Simulation summary

When As2HgSr2 (Pmmn) is calculated with an independent-particle absorption spectrum (r²SCAN+rVV10, shifted to HSE06's gap), the optical absorption edge taken at α = 1 μm⁻¹ is 0.82 eV, the ion-clamped dielectric constant within the independent-particle approximation (IPA) is 11.21, the polarization-dependent absorption edge shift is 0.98 eV, the birefringence at 1310 nm is 1.118, the refractive index n (λ = 1310 nm) is 3.57 and the computed optical absorption edge minus bandgap is 0.25 eV.
We ran r2SCAN on BaClO2Sb (Cmcm) and found that its electron effective mass for density of states calculations is 1.61 mₑ, its electron effective mass in the lightest direction is 0.53 mₑ, its electron effective mass in the heaviest direction is 2.14 mₑ, its splitting between the lowest and next conduction bands at the conduction band minimum is 1.17 eV, its hole DOS mass is 6.00 mₑ and its minimum eigenvalue of the hole effective-mass tensor is 1.96 mₑ.
We ran r²SCAN+rVV10 on Hg5MoSe2 (P-3m1) and found that its ρ is 10.83 g/cm3, its cohesive energy is 2.16 eV per atom and its electronic DOS g(EF) is 0.168 per eV per atom.
We ran r²SCAN+D4 on Bi2S3 (R-3m) and found that its mean atomic volume is 26.5 Å³ per atom. In experiments on Bi2S3 (Pnma), the volume is 25.36 Å³/atom (diffraction).
We ran r2SCAN on Ba2CaF6 (P-3m1) and found that its computed bandgap energy is 7.05 eV.
When Cl6Pb4S (Imm2) is calculated with DD-RSH-CAM with spin-orbit coupling, the computed Eg^dir − Eg (DD-RSH-CAM) is 0.05 eV.
We ran r²SCAN+rVV10 on Na3PO2S2 (Pca21) and found that its net spin moment is 0.00 μ_B/atom.
We ran r²SCAN+rVV10 on AgP2PtSr2 (Pmma) and found that its flat-surface absorptance averaged over the solar spectrum is 56 %, its plasmonic figure of merit −ε′/ε″ at 633 nm is 0.00 and its reflectance (633 nm) is 44 %.
When BaClLuS2 (Cmcm) is calculated with a learned potential, on a structure that the potential relaxed and DFT didn't, the equilibrium volume V0 from ML force field relaxation only (no DFT relaxation) is 25.70 Å³ per atom, the formation energy from a machine-learning potential on its own relaxed structure without DFT relaxation is -2.511 eV per atom and the MLIP energy above competing phases (MLIP-relaxed structure, no DFT relaxation) is 126 meV per atom.
We ran a calculation of effective masses (r²SCAN on HSE06+D3's structure, without spin-orbit coupling) on IInTe (Cmc21) and found that its ⟨mh*⟩ is 0.59 mₑ, its electron effective mass for density of states calculations is 0.23 mₑ, its electron effective mass in the lightest direction is 0.17 mₑ, its electron effective mass in the heaviest direction is 0.41 mₑ, its splitting between the lowest and next conduction bands at the conduction band minimum is 0.71 eV and its hole DOS mass is 0.75 mₑ.
We ran r2SCAN on MgTl3 (Pm-3m) and found that its ρ is 9.74 g/cm3, its signed distance to the hull of all other phases (positive above) is 67 meV per atom, its cohesive energy is 1.95 eV per atom and its electronic DOS g(EF) is 0.42 per eV per atom.
We ran the Bethe-Salpeter equation (on r²SCAN's bands, from G0W0's gap) on SrAl4O7 (C2/c) (gap: G0W0) and found that its computed E_opt (lowest bright exciton, QP gap from G0W0) is 6.25 eV.
When KNbO5Si (P41) is calculated with HSE06, the computed bandgap energy is 4.88 eV.
We ran r²SCAN+rVV10 on Na3S3Sn (R-3) and found that its net spin moment is 0.00 μ_B/atom.
We ran r2SCAN on BBe4 (P4/nmm) and found that its ρ is 1.98 g/cm3, its signed distance to the hull of all other phases (positive above) is 16 meV per atom, its cohesive energy is 4.29 eV per atom and its electronic DOS g(EF) is 0.09 per eV per atom. In experiments on it, the density is 2.1 g/cm³ (pycnometry).
When calcite-type BGaO3 is calculated with a calculation of effective masses (r²SCAN on HSE06's structure, without spin-orbit coupling), the minimum eigenvalue of the hole effective-mass tensor is 2.02 mₑ, the mh* along the heaviest direction is 3.71 mₑ, the energy separation to the next band at the valence band maximum is 0.26 eV, the minimum vertical separation between the two lowest conduction bands near the CBM (r2SCAN) is 2.24 eV and the minimum splitting between the top two valence bands near the VBM is 0.00 eV.
We ran r2SCAN on K2Bi2Ta2WO12 (Pc) (no spin) and found that its ρ is 8.01 g/cm3 and its cohesive energy is 5.75 eV per atom.
When SrMgSi (Pnma) is calculated with HSE06, the computed smallest valence-to-conduction band separation at the same k-point is 0.37 eV.
When H2O4Sr2 (C2/m) is calculated with r²SCAN+rVV10, the ρ is 3.90 g/cm3, the signed distance to the hull of all other phases (positive above) is 24 meV per atom and the cohesive energy is 4.54 eV per atom.
When H6Li4Pt (C2/m) is calculated with r2SCAN, the mean atomic volume is 9.4 Å³ per atom.
When CdH3IN (C2/m) is calculated with HSE06+D3, the net spin moment is 0.00 μ_B/atom.
When HgO4W (I41/a) is calculated with r²SCAN+rVV10, the mean atomic volume is 12.8 Å³ per atom. In experiments on HgO4W (C2/c), the volume is 13.47 Å³/atom (295 K, diffraction).
We ran r2SCAN on Ba3O4Zn (R3m) and found that its net spin moment is 0.00 μ_B/atom.
When AsSe2Tl (R-3m) is calculated with HSE06, the computed smallest valence-to-conduction band separation at the same k-point is 0.50 eV.